- zinc-blende HfC in F-43m, (110) surface, 7.1 Å film: revTPSS electron affinity 2.87 eV
- In2AlP3 in P-3m1, neutral In-on-P antisite (next to 6 In), 24-atom cell: vdW-DF-cx density of states within about 0.4 eV of the Fermi level 0.331 states/eV per atom
- bulk Janus 2H-MoSSe, antimony replacing sulfur (SbS), 1 of 8 replaced: DFT (r2SCAN) computed widest gap near the Fermi level 0.590 eV, computed gap between filled and empty levels 0.000 eV [observed: MoSSe (P3m1): band gap 1.96 eV (film, 1 layer, 13 K, scanning tunnelling spectroscopy)]
- SnSiO4(010) surface in Cmmm, 13.0 Å slab: HSE06@PBE computed band gap 3.09 eV
- B2AsSb in P-4m2, neutral oxygen interstitial (O_{i}), supercell of 32 atoms: PW91 computed widest gap near the Fermi level 0.797 eV, computed gap between filled and empty levels 0.797 eV
- Ti-Al compound TiAl in P4/nmm, (100) surface, 8.4 Å slab: DFT (LDA) (remark: doubtful: it includes the strain energy of another functional's geometry) surface energy 1.70 J/m²
- Cd2AsCl(11-20) surface in P3m1, 4.4 Å slab: hybrid DFT (HSE06) electron affinity 3.40 eV
- hexagonal La2O2S in P-3m1, (11-20) surface, 8.0 Å film: HSE06@PBE ionization potential 4.89 eV
- Fe, (0001)-oriented slab, t ≈ 10 Å, outermost Fe atoms replaced with Co: DFT (LDA) (remark: doubtful) density of states within about 0.2 eV of the Fermi level 1.073 states/eV per atom, spin polarisation near the Fermi level -7.10 %, largest spin moment on one atom 1.544 μB
- Hf2Sn2Se3S5 in Cm, isolated sheet, 1L: DFT-PBE (remark: doubtful: it includes the strain energy of another functional's geometry) formation energy -0.88 eV per atom
- magnesium gallium aluminum oxide MgGaAlO4 in Imma, bismuth replacing magnesium (BiMg), 1 of 4 replaced: DFT-PBE substitution energy 7.18 eV
- Janus SnSSe, isolated sheet, 1L: PBE+D3(BJ) cleavage energy 0.34 J/m²
- sodium cadmium tin telluride Na2CdSnTe4 in I-42m, (100) surface, 12.3 Å slab: HSE06@PBE computed band gap 1.38 eV
- indium gallium aluminum arsenide In2GaAlAs4 in I-4, beryllium replacing aluminum (BeAl), 1 of 4 replaced: PET-OMat-S (machine-learned potential) substitution energy 0.81 eV
- W3Ti5Si6Ge2 in Pmm2, arsenic replacing silicon (AsSi) (next to 2 Ge, 4 Si, 3 Ti and 3 W), 16.7% As substitution: DFT-PBEsol density of states within about 0.4 eV of the Fermi level 0.496 states/eV per atom
- Sc-Ga compound ScGa in Pm-3m, (110) surface, 4.7 Å slab: DFT-PBEsol density of states within about 0.2 eV of the Fermi level 1.047 states/eV per atom
- indium aluminum nitride In2AlN3 in Cmc21, (100) surface, 10.3 Å slab: DFT-PBE mean distance to the nearest neighbour 1.980 Å, distance between the film's outermost nuclei 8.352 Å, shortest distance between two atoms 1.889 Å
- GeSnSSe in R3m, (11-20) surface, 6.0 Å film: DFT (LDA) ionization potential 5.21 eV
- α-PbO2-type SnO2(100) surface in Pbcn, 9.5 Å slab: LAK electron affinity 6.57 eV [observed: SnO2 (P42/mnm): electron affinity 4.5 eV]
- HfSnO4 in Cmmm, (010) surface, 13.7 Å film: DFT-PBE electron affinity 5.47 eV
- B2 CsCl(110) surface, 17.2 Å slab: DFT (r2SCAN) ionization potential 5.71 eV [observed: CsCl (Pm-3m): ionisation energy 7.71 eV (photoelectric threshold)]
- Si3CGe2 in P3m1, neutral silicon vacancy (VSi) (next to 4 Ge), relative to the pure elements, supercell of 24 atoms: PET-OMat-S (machine-learned potential) formation energy 1.33 eV
- KNa2AuO2 in Pnnm, (001) surface, 5.9 Å film: HSE06@PBE electron affinity 2.07 eV
- tungsten molybdenum silicide W2MoSi6 in C222, (001) surface, 13.2 Å slab: HSE03 work function 4.15 eV
- cadmium mercury zinc telluride CdHgZnTe3 in Imm2, (010) surface, 9.2 Å slab: DFT-PBE ionization potential 5.13 eV
- tantalum tungsten silicide TaWSi4 in Cmmm: DFT-PBEsol formation energy -0.48 eV per atom
- yttrium bismuth iodide YBiI6 in R3, isolated sheet, 2 layers thick: HSE06@PBE electron affinity 3.20 eV
- NbRuAl2 in I-4m2, (100) surface, 7.9 Å film: rSCAN computed band gap 0.00 eV
- cadmium zinc tin oxide CdZnSn2O6 in R3: DFT (r2SCAN) computed widest gap near the Fermi level 1.940 eV, computed gap between filled and empty levels 1.940 eV
- Co-Ni-Al compound CoNiAl2 in Imm2: DFT-PBE lattice constant a 4.059 Å, lattice constant b 5.772 Å, lattice constant c 12.19 Å
- WMoN2 in P3m1, (11-20) surface, 8.7 Å film: PET-MAD-S 1.6 (machine-learned potential) surface energy 1.34 J/m²
- θ-Al2O3 in C2/m, (001) surface, 22.0 Å film: DFT-PBE mean distance to the nearest neighbour 1.796 Å, distance between the film's outermost nuclei 21.01 Å, shortest distance between two atoms 1.724 Å